Computed values

rock-salt InSe (Fm-3m); GGA-PBEsol (remark: without LO-TO splitting); highest optical phonon frequency at Γ: 99 cm^-1; vs experimental value: InSe (γ (3R), R3m): highest zone-centre phonon 225 cm⁻¹ (single crystal, A1 nonpolar mode, Raman scattering)
ordered AlAs0.75Sb0.25 (Cm), +3% biaxial strain in the (010) plane; DFT-LDA; CBM effective mass: 0.10 m₀
Li2PbSi (P63/mmc), on the lattice of Mg2PbSi; r2SCAN meta-GGA; calculated E_g: 0.0 eV
ordered Sc0.5In0.5N (R-3m); GGA-PBE; lowest q = 0 optical phonon frequency ν_opt (minus sign if imaginary): 125.9 cm^-1
ordered InSe0.5S0.5 (P3m1), P3m1 order with 33% unlike pairs; PBE+D3(BJ); energy relative to the P-6m2 ordering with 33% unlike pairs: -0.114 meV per atom
ZrSe2 (Fm-3m); MACE-MPA-0 (machine-learned potential) (remark: doubtful: it includes the strain energy of another functional's geometry); heat of formation: -1.0 eV/atom
ordered Sc0.8In0.2N (R-3m); PET-MAD-S 1.6 (machine-learned potential); C44: 126.6 GPa; Voigt-Reuss-Hill Poisson ratio ν_VRH: 0.206; speed of sound (longitudinal, polycrystalline): 8.592 km/s; transverse sound velocity v_t of the polycrystalline aggregate: 5.227 km/s; θ_D from the mean sound velocity: 761.4 K
Ag (Fm-3m); GGA-PBEsol; mean atomic volume: 17 Å^3/atom; vs experimental value: volume 17.05 Å³/atom (293 K, diffraction)
TaCu (Cmcm); AM05; heat of formation: 0.1 eV/atom
Mo3IrCuAl3 (P3m1), +1% biaxial strain in the (0001) plane; GGA-PBEsol; unit cell dimension a: 4.287 angstrom; lattice parameter c: 7.866 angstrom; density: 8.284 g/cm3; mean nearest-neighbour distance: 2.575 angstrom; minimum first-shell coordination distance d_min of Al: 2.482 angstrom; largest Al–ligand distance in the first coordination shell: 3.154 angstrom
Al2InSb3 (P3m1); GGA-PBEsol; C33: 96.33 GPa; C44: 23.16 GPa
Zn2CdMgO4 (Pmm2), -3% biaxial strain in the (100) plane; DFT-LDA (remark: doubtful); static k value: 9
RuNbN2 (P-6); GGA-PBEsol; DOS near E_F (about ±0.4 eV): 0.632 states/eV per atom
AlBN2 (P3m1), at 2 GPa; rev-vdW-DF2; volumetric strain: -0.904 %
SnPb4Si (P3m1), at 3 GPa; GGA-PBE; mean atomic volume: 35 Å^3/atom
Ag4NaAs2 (R-3m); SevenNet-0 (machine-learned potential); B_0: 38 GPa
CuAgCl2 (P3m1), at 6 GPa; GFN1-xTB (tight binding) (remark: without LO-TO splitting); highest optical phonon frequency at Γ: 325 cm^-1
ZnCdSSe (R3m), -1% biaxial strain in the (0001) plane; Stillinger-Weber (force field); mean atomic volume: 23 Å^3/atom
Bi3AlGa2 (I-4m2); GGA-PBEsol; heat of formation: 0.1 eV/atom
MgZn5O6 (P3m1), +1% biaxial strain in the (0001) plane; HSE06@PBE; calculated minimum direct band gap: 2.806 eV
Cs4AsF (R-3m); SevenNet-0 (machine-learned potential) (remark: doubtful: it relaxed to a cell whose proportions differ from the given one's by over 8%); B_0: 25 GPa
Y4PO4Cl (C2/m); HSE06@PBE; calculated minimum direct band gap: 1.535 eV
RuSrO3 (Cmcm); MACE-MPA-0 (machine-learned potential); relative total energy (I4/mcm phase taken as zero): 27.16 meV per atom
AlGaAsSb (Pmm2), -2% biaxial strain in the (001) plane; GGA-PBE; unit cell dimension a: 4.146 angstrom; lattice parameter b: 4.153 angstrom; lattice parameter c: 6.086 angstrom; density: 4.650 g/cm3; mean nearest-neighbour distance: 2.539 angstrom; minimum first-shell coordination distance d_min of Al: 2.502 angstrom
cubic PbCsBr3; PET-MAD-S 1.6 (machine-learned potential); heat of formation: -1.6 eV/atom
CsCl-type AlIr; GGA-PBEsol; density: 13.60 g/cm3; mean nearest-neighbour distance: 2.590 angstrom; unit cell dimension a: 2.991 angstrom; ⟨d_NN⟩ (Ir site, 8-fold coordination): 2.590 angstrom; vs experimental value: density 13.709 g/cm³ (X-ray), a = 2.983 Å (CsCl type)
LaYAl2O6 (R32), +2.4% biaxial strain in the (0001) plane; GW (G0W0@PBEsol); calculated E_g: 6.8 eV
ordered HgTe0.25Se0.75 (P-43m), +3% biaxial strain in the (001) plane, other dimensions held; GGA-PBE; strain energy per atom: 14.32 meV per atom; half-trace of the in-plane stress tensor (compression negative): 2.196 GPa
ordered Zr0.5Hf0.5O2 (P-4m2), -1% biaxial strain in the (001) plane; GGA-PBEsol; strain along the (001) plane normal: 0.451 %
epsilon-FeSi (P213); WC; calculated E_g: 0.2 eV; vs experimental value: band gap 0.07 eV (cubic B20, single crystal, infrared reflectivity)
Bi2VCr (P-3m1), -0.8% biaxial strain in the (0001) plane; SevenNet-0 (machine-learned potential) (remark: doubtful: it relaxed to a cell whose proportions differ from the given one's by over 8%); mean atomic volume: 23 Å^3/atom
cubic perovskite AlYO3; DFT-LDA; mean atomic volume: 10 Å^3/atom; vs experimental value: AlYO3 (P63/mmc): volume 12.34 Å³/atom (diffraction)